DFT results

Within HSE06, chalcopyrite GaLiSe2 is found to have a theoretical smallest direct band-gap energy Eg,dir of 3.17 eV. Experimentally, GaLiSe2 (I-42d) has a band gap of 3.4 eV (powder, optical band gap).

chalcopyrite As2MgSn (space group No. 122) was studied in Boltzmann equation in r2SCAN+rVV10, where its proportion of κL due to wave-like phonon tunnelling at 300 K (Boltzmann equation, r2SCAN) equals 1.00 %, its κL,max/κL,min at 300 K (r2SCAN, BTE) equals 1.04, its lattice contribution to the thermal conductivity along the least conducting axis at 300 K, calculated by solving the BTE with the r²SCAN functional equals 12.90 W/(m K), its mean relative phonon linewidth at 300 K (BTE, r2SCAN) equals 0.80 % and its average lattice thermal conductivity at 300 K (r2SCAN+rVV10) equals 13.1 W/(m K).

Within r2SCAN, Sc2Zn3 (space group I4/mmm) is found to have a crystallographic density Dx of 5.41 g cm⁻³, a formation energy with respect to competing phases of 102 meV/atom, an E_coh of 2.80 eV atom⁻¹ and an electronic density of states at the Fermi level N(EF) of 0.39 per eV per atom.

CdGaNO (space group No. 31) was studied in r2SCAN, where its cell volume per atom equals 13 Å³/atom.